First-principles data

Within r²SCAN, Ga$_2$O$_3$ (R$\bar{3}$, #148) (pressurized to 6 GPa) is found to have a cell volume per atom of 10 Å3/atom. When Ga2O3 (C2/m) at ambient pressure is measured, the volume is 10.44 Å³/atom (273 K, diffraction).
YLuO3 (Pnma) was studied in GGA-PBEsol, where its cell volume per atom equals 13 Å3/atom.
Ti$_2$PbBaO$_6$ (P4mm, #99) was studied in GGA-PBEsol, where its cell volume per atom equals 12 Å3/atom.
Ga$_2$Pt$_2$SrBa (P$\bar{3}$m1, #164) was studied in r2SCAN+SOC, where its cell volume per atom equals 25 Å3/atom.
CuBa$_2$O$_2$F (R$\bar{3}$m, #166) ((0001)-plane biaxial strain: +2%) was studied in r2SCAN+D3(BJ)-ATM, where its cell volume per atom equals 21 Å3/atom.
Within GGA-PBEsol, Li5NI2 (Immm) is found to have a cell volume per atom of 20 Å3/atom.
Within optB86b-vdW, In2BiSe (R-3m) is found to have a cell volume per atom of 28 Å3/atom.
Within HSE, AlCo$_3$Ti$_2$ (R$\bar{3}$m, #166) is found to have a cell volume per atom of 12 Å3/atom.
antiperovskite La$_3$CSn was studied in PET-MAD-S 1.6 (machine-learned potential), where its cell volume per atom equals 28 Å3/atom.
Within HISS, SnSiGe2 (P3m1) is found to have a cell volume per atom of 24 Å3/atom.
Within PET-OMat-S (machine-learned potential), Zr$_4$Hf (I4/m, #87) is found to have a cell volume per atom of 23 Å3/atom.
C$_3$S$_2$ (Cmce, #64) was studied in rVV10, where its cell volume per atom equals 20 Å3/atom.
Within PET-OMat-S (machine-learned potential), IrLiNa$_2$Br$_6$ (P$\bar{3}$m1, #164) is found to have a cell volume per atom of 31 Å3/atom.
Within LDA, BiMgS$_2$Br (C2/m, #12) is found to have a cell volume per atom of 23 Å3/atom.
Ca$_3$BaSe$_4$ (P4/mmm, #123) (pressurized to 2 GPa) was studied in TM, where its cell volume per atom equals 28 Å3/atom.
Mg2HgZn2Te5 (I-4m2) (at 1.5 GPa) was studied in SCAN, where its cell volume per atom equals 30 Å3/atom.